| Formula | Symmetry | System | measured | Theory | Result |
|---|---|---|---|---|---|
| ordered Ge0.7Si0.3 | R3m, rhombohedral | uniaxial [0001] strain of +1.5% | - | GGA-PBE | atomic volume 23.1 Å3/atom |
| B2 NiAl | Pm-3m | - | C11 211.5 GPa (single crystal), C12 143.2 GPa (single crystal), C44 116 GPa | EAM (force field) | elastic stiffness constant C11 114.2 GPa; elastic stiffness constant C12 95.87 GPa; elastic stiffness constant C13 95.28 GPa; elastic stiffness constant C33 74.68 GPa; elastic stiffness constant C44 64.40 GPa |
| zinc blende CdS | - | under biaxial strain of -0.5% in the (001) plane | - | r2SCAN+D3(BJ) | E_strain 0.195 meV atom⁻¹; average of the two in-plane principal stresses (tension taken as positive) -0.226 GPa |
| GaVO4 | Cmmm | - | - | GGA-PBE | atomic volume 10.2 Å3/atom |
| 1T-VS2 | - | in the unit cell of TiS2 | - | LDA | lowest zone-center optical phonon frequency (negative if imaginary) 103.9 cm⁻¹ |
| half-Heusler YbPdBi | - | - | - | GGA-PBE | atomic volume 25.6 Å3/atom |
| MnP-type FeAs | - | under biaxial strain of +0.75% in the (100) plane | unstrained FeAs (MnP type, Pnma): ordered moment 0.5 μB (for Fe, double-helical spin order) | GGA-PBEsol | maximum local spin moment 0.928 μ_B; E_strain 1.235 meV atom⁻¹; average of the two in-plane principal stresses (tension taken as positive) 2.038 GPa |
| KFe2As2 | I4/mmm, tetragonal | uniaxial [110] strain of -4.5% | unstrained KFe2As2 (I4/mmm): a = 3.842 Å | GGA-PBE | cell parameter a 3.650 angstrom; c lattice constant 14.67 angstrom; calculated density 5.116 g/cm^3; ⟨d_NN⟩ 2.545 angstrom; shortest K nearest-neighbour distance 3.335 angstrom; longest K–neighbour distance in the first coordination sphere 4.096 angstrom |
| ZrV3Ru2B | Fd-3m | - | - | GGA-PBE | ΔH_f -0.09 eV per atom |
| Ge2Sc2Te5 | Cm | - | - | B3LYP | calculated direct band gap 2.166 eV |
| Fe6PtCu | P4/mmm | - | - | r²SCAN | calculated bandgap energy 0.00 eV |
| TlScS2 | P63/mmc, hexagonal | - | - | GW (G0W0 from PBEsol) | calculated direct band gap 2.915 eV |
| α-WC | - | under biaxial strain of +1% in the (0001) plane | unstrained WC (P-6m2): volume 10.38 Å³/atom (300 K, diffraction) | GGA-PBE | atomic volume 10.7 Å3/atom |
| HfW3Si3Ge | Pm, monoclinic | - | - | GGA-PBE | density of states N(E) averaged over approximately E_F ± 0.2 eV 0.431 states/eV per atom |
| orthorhombic PtGe | - | under biaxial strain of +0.8% in the (001) plane | PtGe (Pnma): a = 5.732, b = 3.701, c = 6.088 Å (diffraction, on the paper's own axes) | r²SCAN | cell parameter a 5.823 angstrom; b lattice parameter 3.747 angstrom; c lattice constant 6.064 angstrom; calculated density 13.44 g/cm^3; ⟨d_NN⟩ 2.487 angstrom; shortest Ge nearest-neighbour distance 2.487 angstrom |
| HfZr2SiO8 | C2/m | - | - | r²SCAN | atomic volume 11.4 Å3/atom |